Zr6VSb2 in P-62m, No. 189 was studied in PBEsol, where its elastic constant C33 equals 150.0 GPa, its elastic constant C44 equals 75.10 GPa, its Poisson's ratio (Hill average) equals 0.307, its longitudinal speed of sound in a polycrystal equals 5.005 km/s, its transverse speed of sound in a polycrystal equals 2.642 km/s and its elastic Debye temperature equals 318.2 K. An Ac_Ba center in rhombohedral double perovskite Ba2BiTaO6 (on 1 of 8 sublattice sites) was studied in HSE06, where its calculated widest gap near the Fermi level equals 3.530 eV and its calculated gap between filled and empty levels equals 0.000 eV. When Ba2BiTaO6 (R-3) is measured, the band gap is 3.2 eV (film, 40 nm, optical absorption). Within GW (G0W0 from r²SCAN), Sr2AlBiO6 in P2_1/c, No. 14 (remark: doubtful) is found to have a calculated widest gap near the Fermi level of 2.937 eV. A neutral V_Sn center in La4Sn3 in I-43d, No. 220 (supercell of 28 atoms) was studied in HISS, where its density of states within about 0.4 eV of the Fermi level equals 0.652 states/eV per atom. Within HISS, Nb2FePtSn2 in I-42d, No. 122 is found to have a calculated widest gap near the Fermi level of 1.331 eV and a calculated gap between filled and empty levels of 1.331 eV. Within r2SCAN, the Zr3O2 (10-11) surface in R-3c, No. 167 (d_slab = 6.9 Å) is found to have a surface energy of 1.77 J/m2. A neutral v_O center in RbH4VO2F4 in C2/c, No. 15 (supercell of 24 atoms) was studied in sX-LDA (remark: doubtful), where its calculated widest gap near the Fermi level equals 4.548 eV. Within HSE06, an As_N center (site 2 of 3) in Y2C3N6 in C2/m, No. 12 (As doping level: 16.7%) is found to have a lattice constant a of 17.97 Å, a lattice constant b of 3.788 Å, a lattice constant c of 5.259 Å, a mean distance from the doped site to its nearest neighbour of 1.792 Å and a change in volume per atom of 26.54 %. the IrSn2 (311) surface in Fm-3m, No. 225 (d_slab = 7.7 Å) was studied in WC (remark: doubtful: it includes the strain energy of another functional's geometry), where its surface energy equals 1.34 J/m2. the KInTe2 (100) surface in I4/mcm, No. 140 (d_slab = 4.3 Å) was studied in r2SCAN, where its electron affinity equals 3.30 eV. Within HSE06, a Te_Se center (site 1 of 3) in Bi3AsSe3 in P2_1/m, No. 11 (on 1 of 12 sublattice sites) (remark: doubtful: it includes the strain energy of another functional's geometry) is found to have a substitution energy of 0.26 eV. Within HSE06, Cu substituting for Ga in Co3GaAl2 in P4/mmm (1 in 4) is found to have a density of states within about 0.4 eV of the Fermi level of 0.155 states/eV per atom. Within HISS, the ordered Sb2Se1.5Te1.5 (010) surface in Immm, No. 71 (d_slab = 12.1 Å) (remark: doubtful: it includes the strain energy of another functional's geometry) is found to have a surface energy of 0.01 J/m2. Within PBEsol, Ga12Te5SeS4 in P2/m, No. 10 is found to have a mean distance from Se to its 6 nearest neighbours of 2.763 Å and a mean distance from Te to its 6 nearest neighbours of 2.860 Å. Within HLE17, SrCo2GeP in I4mm, No. 107 is found to have a density of states within about 0.2 eV of the Fermi level of 0.660 states/eV per atom. H substituting for O (4-fold site) in RbCrS2O8 in P-3 (1 in 24) was studied in LDA, where its net spin moment of the cell equals 10 μB and its largest spin moment on one atom equals 3.275 μB.